r2SCAN gives ThTb2C2F2 (R-3m) a D_calc of 8.90 g/cm3 and a decomposition energy (negative if stable) of 22 meV atom⁻¹.
HSE06 predicts that PaLaRa2O6 (C2/m) has a V/N of 18.3 Å3/atom.
r²SCAN+U gives HeCoF3 (P4/mbm) a D_calc of 3.57 g/cm3.
r2SCAN predicts that Ir4FeZr (I4/mmm) has a V/N of 14.8 Å3/atom.
r2SCAN predicts that CuCeLiP2 (P3m1) has a bulk modulus B of 83 GPa.
r2SCAN gives double perovskite IrFeCa2O6 a D_calc of 6.22 g/cm3, an E_coh of 5.39 eV atom⁻¹ and a total density of states (TDOS) at EF of 0.17 per eV per atom.
HSE06 gives Zr2RuPtSb2 (R3m) a computed energy band gap of 1.81 eV.
r2SCAN predicts that Pd6CeSb (P6_3/mmc) has a V/N of 17.0 Å3/atom.
HSE06 gives BiSn2Al2Na3 (Cmcm) a bandgap calculated with the HSE06 hybrid functional of 0.00 eV.
r2SCAN predicts that AuLaSb2 (P4/nmm) has a bulk modulus B of 69 GPa.
r²SCAN+U+rVV10 gives CoBr2 (cobalt dibromide) (I-42d) a computed Eg (direct) of 3.12 eV. When CoBr2 (P-3m1) is measured, the band gap is 3.0 eV (film, 1 layer, scanning tunnelling spectroscopy).
r2SCAN predicts that Cr2SrO4 (Fd-3m) has a net spin moment of 0.86 μB per atom.